Calculated properties

compound & symmetry & system & experimental value & theory & remark & result \\
\hline
lanthanum nickel antimonide (LaNiSb$_{2}$) & P4/nmm & - & - & r²SCAN+rVV10 & - & formation energy -0.9 eV/atom \\
cation-initiated GaInPSb on InAs under −0.65% strain & - & - & - & VASP (PBE) & positive if it keeps its carrier in the second material & valence band offset -0.293 eV; conduction band offset 0.325 eV \\
actinium indium telluride (AcInTe$_{2}$) & Fm$\bar{3}$m & - & - & r²SCAN+rVV10 & - & formation energy -1.2 eV/atom \\
vacancy on a fourfold site with Sn and Ta neighbors in polar-phase HfO$_{2}$ for Δμ(O) = −1 eV & - & - & - & VASP (PBEsol, Makov-Payne) & - & depth of the first electron 2.51 eV; optical depth of the first electron 3.75 eV; correlation energy U -0.478 eV \\
Rb$_{3}$MoHO$_{4}$ & I4/mcm & - & - & hybrid DFT (HSE06) & - & calculated band gap 3.0 eV \\
beta-Li$_{2}$TiO$_{3}$ & - & - & formation enthalpy = -1670 kJ/mol (298 K, Kubaschewski's thermochemical tables) & hybrid DFT (HSE06) & - & formation energy -2.8 eV/atom \\
hafnium copper tin antimonide (Hf$_{3}$Cu$_{3}$Sn$_{3}$Sb) & R3c & - & - & DFT (r2SCAN) & - & bulk modulus 116 GPa \\
beryllium indium fluoride (BeInF$_{5}$) & P$\bar{1}$ & - & - & r²SCAN+rVV10 & - & formation energy -3.1 eV/atom \\
inverse perovskite Ca$_{3}$PbO & - & - & - & DFT (r2SCAN) & - & magnetic moment 0.0 μB/atom \\
2H-WS$_{2}$ & - & - & - & DD-r²SCANH with spin-orbit coupling & - & excess of the least direct gap over the band gap by DD-r2SCANH 0.56 eV \\
hafnium indium nitride (Hf$_{2}$InN) & P6$_{3}$/mmc & - & - & DFT (r2SCAN) & - & density 12.05 g/cm³; cohesive energy 6.11 eV/atom; states at Fermi level 0.362 per eV per atom \\
HO–Si(O)(O)–Si–CH$_{3}$ surface dimer under −1% strain & - & - & - & VASP (PBE, initial state) & - & Si 2p shift of the left atom 1.50 eV; Si 2p shift of the right atom -0.03 eV \\
Nb2TcRhAs2 & Pmn21 & - & - & DFT (r2SCAN) & - & magnetic moment 0.0 μB/atom \\
potassium actinium rhodium arsenide (KAcRh$_{4}$As$_{4}$) & C2/m & - & - & r²SCAN+rVV10 & - & density 8.03 g/cm³; energy above competing phases 45 meV/atom; cohesive energy 4.84 eV/atom; states at Fermi level 0.46 per eV per atom \\
Y2CI2 & R-3m & - & - & optB86b-vdW & - & magnetic moment 0.0 μB/atom \\
rubidium calcium arsenide (RbCaAs) & P4/nmm & - & - & diffusion Monte Carlo on cohesion (with LDA's fixed nodes, against r²SCAN+rVV10) & - & correction by diffusion Monte Carlo to the cohesive energy -0.23 eV per atom \\
4H polytype of SiC containing 10^20.3 Al dopant atoms/cm³ after growth at 1725 °C in a 10^−1 bar hydrogen ambient with anion share 0.9 & - & - & - & our DFT code (r²SCAN) & hydrogen from H2 or its compound with the anion, whichever gives it the lower chemical potential & log10 of the holes per cm³ 20.11; acceptor level 0.160 eV; log10 of the solubility per cm³ 20.19; supersaturation 0.113 eV \\
Pt$_{3}$Sn/Ru(0001) system at a strain of +1% and a temperature of 150 °C & - & - & - & RPBE & - & lowest exchange energy with the second layer 1.16 eV \\
ZnTiN2 & P3m1 & - & - & HSE06+D3 & - & volume 10 Å³/atom \\
intermetallic Dy$_{5}$Pd$_{2}$Pb & I4/mcm & - & - & DFT (r2SCAN) & - & formation energy -0.7 eV/atom \\
titanium nitride (TiN$_{2}$) & I4/mcm & - & - & DFT (PBE) & - & magnetic moment 0.0 μB/atom \\
V3B4 & Immm & - & density = 5.43 g/cm³ (orthorhombic, theoretical density) & DFT (r2SCAN) & - & density 5.51 g/cm³; cohesive energy 6.42 eV/atom; states at Fermi level 0.38 per eV per atom \\
Ag$_{2}$BiSbO$_{6}$ & R3 & - & - & hybrid DFT (HSE06) & - & calculated least direct gap 0.68 eV \\
calcium ruthenium phosphide (CaRuP) & P4/nmm & - & - & r²SCAN+rVV10 & - & formation energy -0.9 eV/atom \\
CdTe:Li ([Li] = 10^18.3 cm⁻³, growth temperature 1000 °C, anion share 0.3) & - & - & - & HSE (33% exchange) defect energies with mass action & - & log10 of the holes per cm³ 17.20; log10 of the compensating charge per cm³ 17.94; log10 of the solubility per cm³ 21.22; supersaturation -0.619 eV \\
europium nickel rhodium iodide (Eu$_{2}$NiRhI) & P$\bar{6}$m2 & - & - & r²SCAN+rVV10 & - & density 7.62 g/cm³; energy above competing phases -36 meV/atom; cohesive energy 4.24 eV/atom; states at Fermi level 1.26 per eV per atom \\
calcium lanthanum magnesium silicide (CaLaMg$_{2}$Si$_{2}$) & P4mm & - & - & DFT (r2SCAN) & - & density 3.30 g/cm³; energy above competing phases 54 meV/atom; cohesive energy 3.63 eV/atom; states at Fermi level 0.41 per eV per atom \\
FeOCl & Pmmn & - & volume = 16.47 Å³/atom (diffraction) & r²SCAN+rVV10 & - & volume 16 Å³/atom \\
negatively charged NV center in diamond at a strain of (−0.3%, −0.3%, +1%) & - & - & - & r²SCAN with broken-symmetry determinants & - & zero-spin state above the triplet 0.30 eV \\
KNa3FeH6 & R-3m & - & - & PET-MAD corrected by r²SCAN, by classical dynamics & an upper limit & log10 of Na's tracer diffusion coefficient (or its upper limit) at 600 K with 2% of its sites empty, in dynamics under a potential corrected by DFT -7.14 cm²/s; log ionic conductivity of Na (or its upper limit) at 600 K with 2% of its sites empty -2.36 log₁₀ of S/cm \\
thorium ruthenium phosphide (ThRu$_{6}$P$_{4}$) & P$\bar{6}$m2 & (20$\bar{2}$1) slab & - & PET-MAD (on structures that it relaxed, not DFT) & - & barrier to splitting gaseous N2 by a learned potential, which relaxed the structures 0.20 eV; barrier to splitting adsorbed N2 by a learned potential, which relaxed the structures 1.34 eV \\
Ca2BiI & R-3m & interstitial H & - & the study of a defect (r²SCAN, against HSE06's band edges) & - & defect's formation energy in mid-gap, under the growth that favours it 1.15 eV; formation energy of interstitial H⁺ at the valence-band top, from H2 gas 0.91 eV \\